{"formula": "AlLiMg2Te4", "sg": "#31", "xc": "HSEsol", "atomic volume [Å³/atom]": 31}
{"formula": "CuMoRbS4", "sg": "#82", "xc": "r2SCAN meta-GGA", "atomic volume [Å³/atom]": 26}
{"formula": "CuTeCl", "sg": "P4122", "xc": "r2SCAN+rVV10", "atomic volume [Å³/atom]": 25}
{"formula": "AlS6Si2Tl", "sg": "#140", "xc": "r2SCAN+rVV10", "Debye-averaged speed of sound [km s⁻¹]": 2.08, "maximum speed of sound in any direction [km s⁻¹]": 6.18, "speed of the slowest acoustic mode in its slowest direction [km s⁻¹]": 1.55, "characteristic acoustic impedance of the polycrystalline material [MRayl]": 11.0, "Cahill's glass limit of the phonon thermal conductivity at room temperature [W/mK]": 0.47}
{"formula": "matlockite-type strontium bromide fluoride", "xc": "r2SCAN meta-GGA", "calculated band-gap energy [eV]": 5.9}
{"formula": "BV2", "sg": "#87", "case": "ISPIN = 1", "xc": "DFT (PBE)", "mass per unit volume [g/cm3]": 5.91, "cohesive energy per atom [eV per atom]": 6.24, "DOS at EF [per eV per atom]": 0.68}
{"formula": "Ca3Ge2P4", "sg": "P21/c", "xc": "r2SCAN meta-GGA", "net magnetization [μB/atom]": 0.0}
{"formula": "Ba2H2O", "sg": "#62", "xc": "diffusion Monte Carlo on cohesion (with LDA's fixed nodes)", "DMC cohesive energy [eV per atom]": 3.54}
{"formula": "cadmium diarsenide (CdAs2)", "sg": "#33", "xc": "r2SCAN+rVV10", "formation enthalpy [eV per atom]": -0.1, "experiment": "CdAs2 (I4122): formation enthalpy -4.2 kcal/mol (298 K)"}
{"formula": "Rh2IrPt6B", "sg": "R3m", "xc": "r2SCAN meta-GGA", "net magnetization [μB/atom]": 0.0}
{"formula": "BaLa2S6", "sg": "#31", "xc": "HSE06 hybrid DFT", "calculated minimum direct band gap [eV]": 2.10}
{"formula": "rock-salt AgCl", "sg": "Fm-3m", "xc": "HSEsol", "net magnetization [μB/atom]": 0.0}
{"formula": "Sc6ZrAs3", "sg": "P63mc", "xc": "r2SCAN meta-GGA", "atomic volume [Å³/atom]": 21}
{"formula": "Cr2Fe3O12Si3 garnet", "xc": "r2SCAN+U", "formation enthalpy [eV per atom]": -2.4}
{"formula": "Ag2HfRb2Se4", "sg": "#21", "xc": "r2SCAN+rVV10", "calculated band-gap energy [eV]": 2.1}
{"formula": "NaAgCu2O4", "sg": "C2/m", "xc": "r2SCAN+rVV10", "mass per unit volume [g/cm3]": 5.88, "E_hull (compound itself excluded from the hull) [meV atom⁻¹]": 17, "cohesive energy per atom [eV per atom]": 3.85}
{"formula": "BaSc2OF6", "sg": "Cmmm", "xc": "r2SCAN meta-GGA", "atomic volume [Å³/atom]": 14}
{"formula": "wurtz-stannite CdGeLi2S4", "xc": "HSE06 hybrid DFT", "calculated minimum direct band gap [eV]": 3.46, "mass per unit volume [g/cm3]": 3.18, "E_hull (compound itself excluded from the hull) [meV atom⁻¹]": -11, "experiment": "band gap 3.05 eV (powder, diffuse reflectance)"}
{"formula": "La2BiO3Br3", "sg": "P21/m", "xc": "r2SCAN meta-GGA", "mass per unit volume [g/cm3]": 6.37, "cohesive energy per atom [eV per atom]": 5.13}
{"formula": "NaTlPbO2", "sg": "P21/m", "xc": "r2SCAN+rVV10", "shear modulus G [GPa]": 20, "modulus of elasticity in tension [GPa]": 50}
{"formula": "CsRbAu2", "sg": "P-62m", "xc": "DFT (PBE)", "formation enthalpy [eV per atom]": -0.3}
{"formula": "rock-salt europium monotelluride", "xc": "r2SCAN+U, with Eu²⁺ and U = 5 eV", "r2SCAN+U band gap including 4f electrons [eV]": 0.86}
{"formula": "LaAlGe", "sg": "I41md", "xc": "r2SCAN meta-GGA", "atomic volume [Å³/atom]": 24, "experiment": "volume 23.23 Å³/atom (diffraction)"}
{"formula": "Cu4S4Ti", "sg": "#160", "xc": "DFT (PBE)", "formation enthalpy [eV per atom]": -0.6}
{"formula": "cubic lead(II) titanate", "xc": "HSE06 with spin-orbit coupling", "calculated band-gap energy [eV]": 2.7}
{"formula": "CaCuSbF", "sg": "P4/nmm", "xc": "r2SCAN meta-GGA", "formation enthalpy [eV per atom]": -1.8}
{"formula": "Co3V", "sg": "#225", "xc": "r2SCAN meta-GGA", "mass per unit volume [g/cm3]": 8.25, "E_hull (compound itself excluded from the hull) [meV atom⁻¹]": 70, "cohesive energy per atom [eV per atom]": 4.72, "DOS at EF [per eV per atom]": 1.18}
{"formula": "Cl7Na5Tl2", "sg": "#65", "xc": "r2SCAN+rVV10", "Tl-s weight at the VB edge [%]": 51}
{"formula": "BaCrCuS3", "sg": "#63", "case": "ion: Cu, by: vacancy", "xc": "the learned potential PET-OMat (on structures that it relaxed and DFT didn't)", "vacancy-mediated Cu migration barrier (MLIP) [eV]": 1.92}
{"formula": "ordered LiSn0.5Si0.5S2", "sg": "#121", "xc": "HSE06 hybrid DFT", "calculated minimum direct band gap [eV]": 2.58}
{"formula": "As6Rb3Sb", "sg": "#160", "xc": "r2SCAN meta-GGA", "formation enthalpy [eV per atom]": -0.4}
{"formula": "FeGaLi2O4", "sg": "#10", "xc": "r2SCAN+U", "formation enthalpy [eV per atom]": -2.1}